We ran vdW-DF-cx on a neutral O interstitial defect in graphite (carbon) [No. 194] (36-atom host supercell) (remark: doubtful) and found that its net spin moment of the cell is 0.133 μB and its largest spin moment on one atom is 0.030 μB.

When orthorhombic potassium gold arsenide (K2AuAs) [No. 63] is calculated with GGA-PBEsol, the shear modulus (Hill average) is 11.02 GPa, the Young's modulus (Hill average) is 28.49 GPa, the highest zone-centre vibration of the computed cell is 215.5 cm⁻¹, the Poisson's ratio (Hill average) is 0.293, the longitudinal speed of sound in a polycrystal is 2.731 km/s and the transverse speed of sound in a polycrystal is 1.478 km/s.

When monoclinic ZrSiGeO6 [No. 3] is calculated with GGA-PBE (remark: doubtful), the hole mass (harmonic mean over directions) is 2.646 m_e.

When an Al-for-Zn substitution in monoclinic manganese zinc sulfide (MnZnS2) [No. 8] (1-in-8 replacement) is calculated with PBE0 (remark: doubtful: the k-mesh, or the interpolation on it, may be too coarse), the calculated widest gap near the Fermi level is 2.838 eV and the net spin moment of the cell is 0.000 μB.

When a two-dimensional crystal of monoclinic MoWS2Se2 [No. 8] (1 layer thick) is calculated with DFT-LDA, the electron affinity is 4.16 eV.

We ran HSEsol on a neutral Sn vacancy (next to 1 S and 5 Se) in Zr2Sn2S3Se5 [P1] (24-atom cell) (remark: doubtful: the step to a band edge, which was taken from another method's bands, may not hold here) and found that its calculated gap between filled and empty levels is 0.000 eV.

When the (001) surface plane of cubic magnesium oxide (MgO) [No. 225] (4.3 Å thick) is calculated with HSE06 hybrid DFT, the calculated smallest direct gap is 4.684 eV. Experimentally, bulk MgO (magnesia, Fm-3m) has a band gap of 7.8 eV.

We ran r2SCAN meta-GGA on a film, in (100) orientation, of Rh-Co compound RhCo (thickness ≈ 8 Å, indexed as {0001} in the underlying hexagonal cell, Al substituted for the outermost Co) (remark: doubtful) and found that its work function is 4.87 eV.

When L12 InLa3 (111) (8.8 Å thick) is calculated with GGA-PBEsol (remark: doubtful: it includes the strain energy of another functional's geometry), the surface energy is 0.96 J/m2.

When cubic mercury telluride (110) [No. 216] (4.6 Å thick) is calculated with GGA-PBE, the ionization potential is 4.88 eV. Measurements on HgTe (F-43m) find an ionisation energy of 5.5 eV (photoelectric threshold).

When a neutral Ga vacancy defect (next to 3 As and 1 P) in trigonal AlGa3P3As [No. 156] (32-atom host supercell) is calculated with SCAN (remark: doubtful: the moment doesn't fit the electron count, so bands are partly filled on this k-mesh), the net spin moment of the cell is 1.166 μB and the largest spin moment on one atom is 0.259 μB.

When orthorhombic hafnium titanium silicide (HfTiSi2) [No. 26] is calculated with GGA-PBE, the formation energy is -0.76 eV/atom.

We ran r2SCAN meta-GGA on trigonal Co-Cu-Sn compound CoCuSn2 [No. 164] and found that its formation energy is 0.07 eV/atom.

We ran CHGNet 0.3.0 (machine-learned potential) on orthorhombic Sn2CGe (100) [No. 31] (5.8 Å thick) and found that its surface energy is 0.58 J/m2.

We ran PET-OMAD-S (machine-learned potential) on tetragonal gallium aluminum phosphide (GaAl2P3) [No. 119] and found that its formation energy is -0.51 eV/atom.

We ran HSE06@PBE on the (100) surface plane of orthorhombic gallium aluminum nitride (GaAlN2) [No. 31] (7.9 Å thick) and found that its ionization potential is 6.63 eV.

When tetragonal hafnium oxide (101) (8.8 Å thick) is calculated with PBE0@PBE, the electron affinity is 1.47 eV. As measured, HfO2 (phase not stated) has an electron affinity of 2.7 eV.

When the (11-20) surface of InGa2Al2As5 [R3m] (6.1 Å film) is calculated with GGA-PBEsol, the ionization potential is 5.15 eV.

When an In-for-Cd substitution (site 1 of 3) in trigonal cadmium zinc telluride (CdZnTe2) [No. 156] (1-in-9 replacement) is calculated with GGA-PBE, the lattice constant a is 4.541 Å, the lattice constant c is 22.29 Å, the mean distance from the doped site to its 4 nearest neighbours is 2.909 Å and the change in volume per atom is 1.120 %.

We ran GGA-PBE on tetragonal calcium magnesium fluoride (CaMgF4) [No. 123] and found that its volume is 12.2 Å³/atom.

When rutile titanium dioxide (100) (11.5 Å thick) is calculated with GGA-PBEsol, the mean distance to the nearest neighbour is 1.876 Å, the distance between the film's outermost nuclei is 11.09 Å and the shortest distance between two atoms is 1.838 Å.

When InGa2AlO6 [R3] is calculated with r2SCAN meta-GGA, the calculated widest gap near the Fermi level is 3.383 eV and the calculated gap between filled and empty levels is 3.383 eV.

We ran GGA-PBE on B27 titanium monosilicide (001) (7.5 Å thick) and found that its surface energy is 2.43 J/m2.

When Sb2Se2Te [R3m] is calculated with PBE+D3(BJ), the volume is 27.9 Å³/atom. In experiments on Sb2Se2Te (R3m), the volume is 28.79 Å³/atom (diffraction).